Simulation summary

Mg2PI in R-3m was studied in PET-OMat-S+D3(BJ) (machine-learned potential), where its shear modulus (Hill average) equals 29.67 GPa, its Young's modulus (Hill average) equals 73.83 GPa, its elastic constant C11 equals 116.0 GPa, its elastic constant C12 equals 28.53 GPa, its elastic constant C13 equals 19.78 GPa and its elastic constant C33 equals 75.87 GPa. Within PBEsol, TaP in P-6m2, hexagonal (remark: doubtful) is found to have a resistivity from phonons at 300 K (in the basal plane) of 24.93 μΩ cm, a resistivity from phonons at 300 K (along c) of 11.37 μΩ cm, an electron-phonon coupling constant λ of 0.072 and an electrons' mean free path at 300 K of 29.41 nm. As measured, TaP (I41md) has a resistivity of 77.98 μΩ cm (single crystal, in the basal plane, 300 K, dc transport in a PPMS). zinc-blende GaP in F-43m, cubic was studied in PET-OMat-S (machine-learned potential), where its mean lattice thermal conductivity at 300 K equals 94.78 W/(m K) and its mean lattice thermal conductivity at 300 K with a single isotope of each element equals 104.3 W/(m K). Measurements on it find a thermal conductivity of 110 W/(m K) (zincblende, 298 K). Within PBEsol, TaMo3 in Cmmm, orthorhombic is found to have a volume of 15.9 Å³/atom. wurtzite BN (pressure: 2.5 GPa) was studied in WC, where its hole mass (harmonic mean over directions) equals 0.694 m_e. Nowotny–Juza LiZnP was studied in HSE06, where its calculated smallest direct gap equals 2.603 eV. Within PBEsol, NbW2 in P-3m1, trigonal is found to have a resistivity from phonons at 300 K (in the basal plane) of 3.590 μΩ cm, a resistivity from phonons at 300 K (along c) of 3.733 μΩ cm, an electron-phonon coupling constant λ of 0.204 and an electrons' mean free path at 300 K of 23.22 nm. AgPb3 in Pm-3m, cubic was studied in PBEsol, where its bulk modulus equals 55 GPa. SiC in P3m1 was studied in vdW-DF2, where its calculated smallest direct gap equals 2.724 eV. In the lab, SiC (3C, F-43m) shows a smallest direct gap of 6.0 eV (298 K). A15 V3Sn was studied in MACE-MPA-0 (machine-learned potential), where its lowest optical phonon at the zone centre (negative if imaginary) equals 24.63 cm⁻¹. Li3Sb in Fm-3m, cubic (under uniaxial strain of -0.5% in the [111] direction) was studied in r2SCAN, where its calculated band gap equals 1.14 eV. When unstrained Li3Sb (β, Fm-3m) is measured, the band gap is 1.25 eV. Within PET-MAD-S 1.6 (machine-learned potential), Ti2HfC3 in I4/mmm, tetragonal is found to have a bulk modulus of 224 GPa.